First-principles data

TiMnB (space group P-62m, no. 189) was studied in DFT (r2SCAN), where its shear modulus equals 161 GPa, its Young's modulus equals 378 GPa, its Poisson ratio equals 0.18, its density equals 5.80 g/cm³, its hydrostatic bulk modulus equals 193 GPa and its universal anisotropy index equals 0.14.
Within DFT (r2SCAN), LaBC (space group P212121) is found to have a shear modulus of 49.3 GPa, a Young's modulus of 127 GPa, a Poisson ratio of 0.29, a density of 5.71 g/cm³, a hydrostatic bulk modulus of 101 GPa and a universal anisotropy index of 0.84.
Within DFT (r2SCAN), Sr3Pt2In3 (space group C2/m, no. 12) is found to have a shear modulus of 20.6 GPa, a Young's modulus of 53.4 GPa, a Poisson ratio of 0.29, a density of 7.24 g/cm³, a hydrostatic bulk modulus of 41.5 GPa and a universal anisotropy index of 1.8.
Experimentally, InSe (R3m) has a density of 5.53 g/cm³ (rhombohedral) and a bulk modulus of 24 GPa (γ, single crystal, single-crystal XRD). γ-InSe (space group R3m) was studied in r2SCAN+rVV10, where its shear modulus equals 15.4 GPa, its Young's modulus equals 39.0 GPa, its Poisson ratio equals 0.27, its density equals 5.47 g/cm³, its hydrostatic bulk modulus equals 25.5 GPa and its universal anisotropy index equals 1.5.
MgZrCu (space group I4mm, no. 107) was studied in DFT (r2SCAN), where its shear modulus equals 39.3 GPa, its Young's modulus equals 101 GPa, its Poisson ratio equals 0.28, its density equals 5.35 g/cm³, its hydrostatic bulk modulus equals 75.9 GPa and its universal anisotropy index equals 0.54.
ZnGa2Te2Se2 (space group P1) was studied in r2SCAN+rVV10, where its shear modulus equals 25.1 GPa, its Young's modulus equals 62.6 GPa, its Poisson ratio equals 0.25, its density equals 5.45 g/cm³, its hydrostatic bulk modulus equals 41.2 GPa and its universal anisotropy index equals 0.99.
tetragonal NiZn was studied in DFT (r2SCAN), where its shear modulus equals 70.4 GPa, its Young's modulus equals 186 GPa, its Poisson ratio equals 0.32, its density equals 8.91 g/cm³, its hydrostatic bulk modulus equals 171 GPa and its universal anisotropy index equals 2.6.
Experiment gives RbCl (Pm-3m) a bulk modulus of 17.9 GPa (8-coordinate, high-pressure phase). Experiment gives RbCl (Fm-3m) a Young's modulus of 19 GPa (polycrystal, 298 K) and a Poisson's ratio of 0.297 (isotropic average of measured elastic constants). Experiment gives RbCl (cubic, Fm-3m) a shear modulus of 7.5 GPa (polycrystal, 293 K). Experiment gives RbCl (rock salt, Fm-3m) a density of 2.797 g/cm³ (300 K, X-ray density). B2 RbCl was studied in r2SCAN+rVV10, where its shear modulus equals 14.3 GPa, its Young's modulus equals 35.6 GPa, its Poisson ratio equals 0.25, its density equals 3.42 g/cm³, its hydrostatic bulk modulus equals 23.4 GPa and its universal anisotropy index equals 0.26.
Within r2SCAN+rVV10, WP4O13 (space group P-1, no. 2) is found to have a shear modulus of 27.1 GPa, a Young's modulus of 63.9 GPa, a Poisson ratio of 0.18, a density of 3.78 g/cm³, a hydrostatic bulk modulus of 23.0 GPa and a universal anisotropy index of 4.2.
Within DFT (r2SCAN), LaRuRh2Ga4 (space group R-3m, no. 166) is found to have a shear modulus of 61.3 GPa, a Young's modulus of 158 GPa, a Poisson ratio of 0.29, a density of 8.70 g/cm³, a hydrostatic bulk modulus of 122 GPa and a universal anisotropy index of 0.90.
ScCoAl5 (space group P4/mmm, no. 123) was studied in DFT (r2SCAN), where its shear modulus equals 81.5 GPa, its Young's modulus equals 196 GPa, its Poisson ratio equals 0.20, its density equals 3.55 g/cm³, its hydrostatic bulk modulus equals 109 GPa and its universal anisotropy index equals 0.04.
K2Mg2TeO6 (space group C2/m, no. 12) was studied in DFT (r2SCAN), where its shear modulus equals 47.0 GPa, its Young's modulus equals 118 GPa, its Poisson ratio equals 0.26, its density equals 3.83 g/cm³, its hydrostatic bulk modulus equals 79.6 GPa and its universal anisotropy index equals 1.4.